trigonal La2ScLuO6 (P3m1, trigonal) was studied in revPBE, where its theoretical bandgap equals 3.5 eV. Within HSE06@PBE, Mg3CdN2I2 (Cmm2) (+0.8% uniaxial strain along [010]) (remark: doubtful: the step to a band edge, which was taken from another method's bands, may not hold here) is found to have a theoretical smallest valence-to-conduction band gap at the same k-point of 1.781 eV. Within DFT (r2SCAN), B2 TiCo is found to have a bulk modulus K of 161 GPa. Experimentally, it has a bulk modulus of 154 GPa. Within DFT (PBEsol), monoclinic Mn2SSe (C2/m, monoclinic) (+0.8% axial strain in the [001] direction) is found to have a lattice constant a of 6.280 Å, a b of 3.652 Å, a unit-cell edge length c of 6.393 Å, a ρ of 5.320 g/cm3, a nearest-neighbor distance averaged over all atoms of 2.542 Å and a shortest S–neighbor distance in the first coordination shell of 2.510 Å. Within revTPSS, monoclinic AgIn (Pm, monoclinic) is found to have a theoretical bandgap of 0.0 eV. tetragonal Li4AsH (I41/a, tetragonal) (-2.25% axial strain along [001] at fixed cross-section) was studied in AM05, where its orientationally averaged effective hole mass (harmonic average) equals 1.023 m_0, its strain energy equals 2.146 meV atom⁻¹ and its uniaxial stress σ (positive in tension) equals -1.632 GPa. EuTe (Fm-3m) (+2% uniaxial strain along [111]) was studied in WC, where its theoretical bandgap equals 0.0 eV. In the lab, unstrained EuTe (Fm-3m) shows an optical gap of 2.0 eV (4f-5d edge, optical spectroscopy). Within DFT (PBEsol), Nb3TaO8 (C222) (at 16 GPa) (remark: doubtful: the average over energy may be far from the value at the Fermi level itself, and can even change the other way) is found to have a DOS within ~0.4 eV of E_F of 0.185 states/eV per atom.